{"formula": "Zn6Te5Se", "sg": "P-4m2, no. 115", "xc": "Stillinger-Weber (force field)", "atomic volume [Å3/atom]": 27.4}
{"formula": "Y4As2S3", "sg": "P-6m2, no. 187", "xc": "optB88-vdW", "atomic volume [Å3/atom]": 25.6}
{"formula": "HfZrC2", "sg": "P4/mmm", "xc": "SevenNet-l3i5 (machine-learned potential)", "atomic volume [Å3/atom]": 12.9}
{"formula": "PtNiGeSi", "sg": "Pmn21", "xc": "SevenNet-l3i5 (machine-learned potential)", "atomic volume [Å3/atom]": 14.6}
{"formula": "MoPt3SSe4Te3", "sg": "Pm", "xc": "rev-vdW-DF2", "atomic volume [Å3/atom]": 22.3}
{"formula": "L12 La3In", "xc": "r2SCAN", "atomic volume [Å3/atom]": 32.7, "observed": "volume 32.88 Å³/atom (diffraction)"}
{"formula": "CdIn2S4", "sg": "Fd-3m", "xc": "r2SCAN", "atomic volume [Å3/atom]": 23.3, "observed": "volume 22.48 Å³/atom (diffraction)"}
{"formula": "MgZn2S2Se", "sg": "P3m1, no. 156", "xc": "PET-OMAD-S+D3(BJ) (machine-learned potential)", "atomic volume [Å3/atom]": 20.7}